1. ZrSnSe4, 2D sheet: PBEsol ionisation energy 5.93 eV
2. InAl4N5 (I-4), (100) surface, 14.2 Å film: r²SCAN+SOC ionisation energy 5.98 eV
3. orthorhombic Sr3AsBi (Pmmn), (100) slab, 9.6 Å slab: PBEsol ionisation energy 3.93 eV
4. tetragonal lanthanum orthovanadate (LaVO4) (I4_1/a), (001) slab, 11.9 Å slab: r²SCAN+D3(BJ)-ATM ionisation energy 7.06 eV
5. orthorhombic InGaAsSb (P222_1), (110) slab, 17.3 Å slab: r2SCAN ionisation energy 4.83 eV
6. tetragonal aluminium monoxycarbide (Al2CO) (I-42d), (110) slab, 4.7 Å slab: HSE06 ionisation energy 5.28 eV
7. rhombohedral Na4AgCl5 (R-3m), (11-20) slab, 4.0 Å slab: HSE12 ionisation energy 6.80 eV
8. monoclinic CdHgTe2 (P2_1/c), 2D sheet, 2L: rVV10 ionisation energy 5.42 eV
9. KLiZnTe2 (C2/m), (100) surface, 6.0 Å film: LDA ionisation energy 3.79 eV
10. silicon monophosphide (SiP), Al on the Si site in a sheet, substituted fraction x = 1/32: PBEsol (remark: doubtful) ionisation energy 5.85 eV
11. rhombohedral indium(II) selenide, 2D sheet, 2L: PBEsol+D3(BJ) ionisation energy 5.66 eV
12. trigonal MgPb2S2Se (P3m1), (11-20) slab, 8.1 Å slab: PBEsol ionisation energy 4.97 eV
13. SnN2 (Pa-3), (001) surface, 10.2 Å film: HSE12s ionisation energy 4.53 eV
14. PtSbAs (P213), (001) surface, 6.2 Å film: HSE06 ionisation energy 5.15 eV
15. monoclinic zirconium disulphide (ZrS2) (P2_1/m), (100) slab, 9.6 Å slab: HISS ionisation energy 6.98 eV [measured: ZrS2 (P-3m1): ionisation energy = 6.9 eV (single crystal, (001) face, photoemission threshold)]
16. hexagonal SrHSBr (P6_3mc), (11-20) slab, 7.0 Å slab: PBEsol ionisation energy 5.40 eV
17. orthorhombic Tl2Cu2SnSe4 (Fmm2), (110) slab, 8.0 Å slab: SOGGA ionisation energy 5.14 eV
18. orthorhombic YMoN3 (Ama2), (100) slab, 5.6 Å slab: r2SCAN ionisation energy 4.41 eV
19. tetragonal Na2CdSiSe4 (I-4), (100) slab, 13.4 Å slab: HSEsol ionisation energy 6.27 eV
20. IrSiTe (P21/c), (010) surface, 9.4 Å film: HSE06 ionisation energy 5.16 eV
21. Cu2GeS3 (Imm2), (100) surface, 5.6 Å film: r²SCAN+SOC ionisation energy 5.17 eV
22. tetragonal Zn2OS (I-42d), (110) slab, 3.5 Å slab: HSE06 ionisation energy 7.12 eV
23. SnPO3F (P21/c), sheet, 2 layers: HSE06 ionisation energy 7.14 eV
24. tetragonal Cd2HgS2Te (I-4m2), (100) slab, 4.3 Å slab: sX-LDA ionisation energy 5.87 eV
25. LaInOSe2 (P4/nmm), (101) surface, 7.8 Å film: HSEsol ionisation energy 4.75 eV
26. cubic Rb3CrH6 (Fm-3m), (110) slab, 12.3 Å slab: HSE06 ionisation energy 4.87 eV
27. AlN (P42/mnm), (110) surface, 16.8 Å film: HSE12s ionisation energy 6.55 eV [measured: AlN (P63mc): ionisation energy = 9.5 eV (air-exposed epitaxial film, unchanged after sputter and anneal, synchrotron ARUPS)]
28. GaAlS3, neutral S vacancy (next to 3 Al and 1 Ga) in a sheet, 20-atom cell: HSE12s (remark: doubtful) ionisation energy 6.70 eV
29. MgCdSe2 (Cm), (010) surface, 6.4 Å film: r2SCAN ionisation energy 6.12 eV
30. orthorhombic BaZnCl4 (Pbcn), (001) slab, 6.8 Å slab: r2SCAN ionisation energy 8.12 eV
31. SrCrO4 (I41/a), (001) surface, 6.1 Å film: MS1 ionisation energy 7.17 eV
32. trigonal vanadium trichloride (VCl3) (P-31m), 2D sheet, 2L: r2SCAN ionisation energy 6.63 eV